formula	symmetry	measured	method	atomic volume [Å³ per atom]
hexagonal BaBeB4O8	P63mc, no. 186	-	DFT-r2SCAN	10
cubic Ti2MnAl	F-43m, no. 216	-	DFT-r2SCAN	16
hexagonal NaCaP	P-62m, no. 189	-	LAK	22
triclinic PtTiF7	P-1, no. 2	-	r2SCAN+rVV10	13
monoclinic Ag2ZnRuO4	C2/m, no. 12	-	DFT-r2SCAN	13
monoclinic Na2CuNiF6	P21/c, no. 14	-	DFT-r2SCAN	11
orthorhombic AgTaS3	Cmcm, no. 63	volume = 18.39 Å³/atom (diffraction)	r2SCAN+rVV10	18
monoclinic Ag2ZnSiO4	Pc, no. 7	volume = 12.98 Å³/atom (diffraction)	DFT-r2SCAN	13
tetragonal TiCr2Ir3	P4/mmm, no. 123	-	DFT-r2SCAN	14
orthorhombic AgAsSe	Pnma, no. 62	-	r2SCAN+rVV10	25
tetragonal Mn5PtAs2	P4/nmm, no. 129	-	r2SCAN+rVV10	15
Sn3O2	P4/nmm	-	r2SCAN+rVV10	19
Zr2TaFe6	P-3m1	-	DFT-r2SCAN	14
Zn5O4	P3m1	-	DFT-r2SCAN	12
triclinic Ca3MoO5	P-1, no. 2	-	DFT-r2SCAN	14
monoclinic BaB3C2N	C2, no. 5	-	SCAN	13